First-principles data

## C$_2$N$_4$O$_4$S$_3$ (space group C2/c, monoclinic), -3% biaxial strain in the (001) plane, other dimensions held
DFT (LDA) results
CBM effective mass: 2.92 m_0

## K6OSe2 (space group P-3m1)
TASK results
CBM effective mass: 0.45 m_0

## GeH3Cl (space group Cmc21), at 4 GPa
DFT (LDA) results
CBM effective mass: 0.46 m_0

## SiC (space group I-4)
DFT-HSE06 results
CBM effective mass: 0.28 m_0
experimental value: SiC (phase not stated): electron mass = 0.6 m_e

## elpasolite Cs$_2$AgBiBr$_6$
DFT (LDA) results
CBM effective mass: 0.27 m_0

## Nb$_3$VO$_8$F$_4$ (space group Pmm2, orthorhombic), on the lattice of TaNb3O8F4
DFT-r2SCAN results
remark: doubtful
CBM effective mass: 1.38 m_0

## ordered Sn$_{0.2}$Ge$_{0.2}$Si$_{0.6}$ (space group Imm2, orthorhombic)
DFT-r2SCAN results
remark: doubtful
CBM effective mass: 0.27 m_0

## Be$_4$ZnTe$_5$ (space group I$\bar{4}$m2, tetragonal)
WC results
CBM effective mass: 0.37 m_0

## FrLiHgSe$_2$ (space group I$\bar{4}$m2, tetragonal)
WC results
CBM effective mass: 0.11 m_0

## C$_5$H$_5$BrClN (space group Pca2$_1$, orthorhombic)
PBEsol+D3 results
remark: doubtful
CBM effective mass: 4.93 m_0

## Ba$_2$MgS$_3$ (space group P$\bar{3}$m1, trigonal)
DFT-PBEsol results
CBM effective mass: 0.43 m_0

## ordered CoPTe$_{0.625}$Se$_{0.375}$ (space group P1, triclinic)
DFT-HSE06 results
CBM effective mass: 1.08 m_0

## ordered AlSe$_{0.5}$S$_{0.5}$ (space group R3m, rhombohedral)
DFT (LDA) results
CBM effective mass: 0.43 m_0

## Ag$_2$CdSiS$_2$Se$_2$ (space group C2, monoclinic), +0.8% biaxial strain in the (001) plane
mBJ results
CBM effective mass: 0.25 m_0

## C22H12N2O2S (space group P-1), at 1 GPa
rVV10 results
remark: doubtful
CBM effective mass: 4.35 m_0

## CIN (space group Pmmn), at 1.5 GPa
TASK results
CBM effective mass: 1.03 m_0

## MgSnZn$_2$O$_4$ (space group Pmm2, orthorhombic)
DFT-PBEsol results
CBM effective mass: 0.58 m_0

## ordered Na$_{0.5}$Li$_{0.5}$GeCl$_3$ (space group R3, rhombohedral)
DFT (LDA) results
CBM effective mass: 0.91 m_0

## ZnHfO$_3$ (space group R$\bar{3}$c, rhombohedral)
DFT-r2SCAN results
CBM effective mass: 0.40 m_0

## In$_2$S$_3$ (space group Cm, monoclinic)
DFT-r2SCAN results
CBM effective mass: 0.28 m_0

## CaCdPH (space group P63mc), +2% biaxial strain in the (0001) plane
DFT-r2SCAN results
CBM effective mass: 0.48 m_0

## PbSiTeO$_6$ (space group P$\bar{6}$c2, hexagonal)
DFT-PBEsol results
CBM effective mass: 0.44 m_0

## InCuS$_2$ (space group R$\bar{3}$m, rhombohedral)
revTPSS results
CBM effective mass: 0.22 m_0
experimental value: InCuS2 (I-42d): electron mass = 0.16 m_e

## C$_{14}$H$_{12}$F$_4$At$_2$N$_2$ (space group P2$_1$/c, monoclinic)
r2SCAN+D4 results
remark: doubtful
CBM effective mass: 2.70 m_0